Computed values

## cubic GeTe (Fm-3m)
r2SCAN+rVV10 results
remark: doubtful: the gap is so narrow that the bands may be crossed or inverted
theoretical band gap: 0.04 eV
observed: GeTe (amorphous): optical gap 0.7 eV (298 K, Tauc extrapolation, optical absorption)

## Bi4Ni3Pr3 (I-43d)
DFT-PBE results
volume: 24.3 Å³/atom

## NbScCa2O6 (P4/mmm), fixed Sr2ScNbO6 cell
DFT-PBEsol results
remark: doubtful
mean electron mass: 0.42 m_e

## Zr3NbO8 (I4/mmm), pressurized to 4.5 GPa
DFT-PBE results
theoretical band gap: 0.00 eV

## Sb2SeTe2, atomically thin sheet
DFT-PBEsol results
ionization energy: 4.94 eV

## ferroelectric LiNbO3 (R3c), -3% uniaxial strain along [1-100]
r2SCAN+D3(BJ) results
hole mass (harmonic mean over directions): 1.881 m_e

## monoclinic GaInO3 (C2/m), uniaxial strain ∥ [010]: -0.5%
PBE+D4 results
energy relative to the unstrained cell: 0.204 meV/atom
uniaxial stress, positive in tension: -1.070 GPa

## Ti2CaSrO6 (Imm2)
rigid-ion Morse (force field) results
volume: 11.7 Å³/atom

## In2Cd2O5 (P-3m1), fixed Cd2Au2O5 cell
DFT (LDA) results
theoretical band gap: 0.00 eV

## Pb3SnC2Ge2 (P3m1)
DFT-PBE results
volume: 25.2 Å³/atom

## Mg5S3SeTe (Imm2)
PET-OMat-S+D3(BJ) (machine-learned potential) results
shear modulus (Hill average): 15.19 GPa
Young's modulus (Hill average): 41.50 GPa
Poisson's ratio (Hill average): 0.366
longitudinal speed of sound in a polycrystal: 5.036 km/s
transverse speed of sound in a polycrystal: 2.314 km/s
elastic Debye temperature: 266.1 K

## AgAuNi2 (Pmm2), uniaxial strain ∥ [100]: -3%
DFT-PBEsol results
net moment: 0.14 μB/atom

## TlI-type AgCl
DFT-PBEsol results
volume: 19.3 Å³/atom
observed: AgCl (Fm-3m): volume 21.33 Å³/atom (diffraction)

## Ba2SrF6 (P-3m1)
DFT-PBEsol results
energy of formation: -3.91 eV/atom

## MnNaF4 (P2_1/c), under biaxial strain of +3% in the (001) plane
PET-OMat-S (machine-learned potential) results
volume: 14.1 Å³/atom
observed: unstrained MnNaF4 (P21/c): volume 12.78 Å³/atom (diffraction)

## B2 PdMn (Pm-3m)
DFT-PBE results
remark: not the ground state
net moment: 2.21 μB/atom